DFT results

Crystal  Symmetry  System  Theory  Remark  Result  experiment
Sn<sub>4</sub>Zn<sub>2</sub>S<sub>3</sub>Se<sub>3</sub>  C2/m  4.5 GPa  PBEsol  -  DOS near E<sub>F</sub> (about ±0.4 eV) 0.198 states/eV per atom  -
SrCd<sub>3</sub>Al<sub>2</sub>  P6/mmm  cell parameters taken from SrAg<sub>3</sub>Al<sub>2</sub>  PBEsol  -  DOS near E<sub>F</sub> (about ±0.2 eV) 0.305 states/eV per atom; VRH shear modulus G 42.86 GPa; E<sub>VRH</sub> 111.3 GPa; C11 138.8 GPa; C12 54.50 GPa; C13 68.32 GPa  -
Sn<sub>2</sub>MgO<sub>3</sub>  Pmn2<sub>1</sub>  +2% (001) biaxial strain  HSE06  -  CBM effective mass 0.46 mₑ  -
AlSeCl  Pmmn  -  HSE06+D3  doubtful: two programs disagree under rev-vdW-DF2  computed E<sub>g</sub> 2.1 eV  -
orthorhombic HgO  -  ε_[100] = +1.5%, uniaxial  r2SCAN+D3(BJ)  without LO-TO splitting  ω<sub>max</sub>(Γ) 583 cm⁻¹  -
Sc<sub>2</sub>GeO<sub>4</sub>  Fd-3m  -  r2SCAN  -  average volume per atom 13 Å³ per atom  -
FeZn  P4/mmm  -  vdW-DF-cx  -  average volume per atom 12 Å³ per atom  -
CaMg<sub>5</sub>As<sub>4</sub>  P-3m1  -  r2SCAN  -  average volume per atom 22 Å³ per atom  -
Sc<sub>2</sub>CF<sub>2</sub>  R-3m  -  B1WC  -  computed E<sub>g</sub> 1.9 eV  -
Y<sub>3</sub>Pd<sub>2</sub>Mg  P4/mmm  -  r2SCAN  -  average volume per atom 23 Å³ per atom  -
Na<sub>5</sub>HCl<sub>4</sub>  I4/mmm  -  GW (G0W0@r2SCAN)  -  computed E<sub>g</sub> (direct) 7.351 eV  -
Pd<sub>6</sub>CoSi<sub>7</sub>  P4/mmm  -  PBEsol  -  computed E<sub>g</sub> 0.0 eV  -
Mo3Ni5  Pmm2  -  PET-OMat-S (machine-learned potential)  -  lowest zone-center optical phonon frequency (negative if imaginary) 101.8 cm⁻¹  -
stibnite Sb2S3  Pnma  -  rev-vdW-DF2  -  average volume per atom 24 Å³ per atom  volume 24.36 Å³/atom (diffraction)
Nb9AsO25  P4/n  -3% uniaxial strain along [110]  r2SCAN+rVV10  -  computed E<sub>g</sub> (direct) 2.849 eV  -
MnS<sub>6</sub>F<sub>2</sub>  C2/m  AFM stacking of FM (110) layers  BEEF-vdW  -  net magnetization 0.0 μ_B/atom  -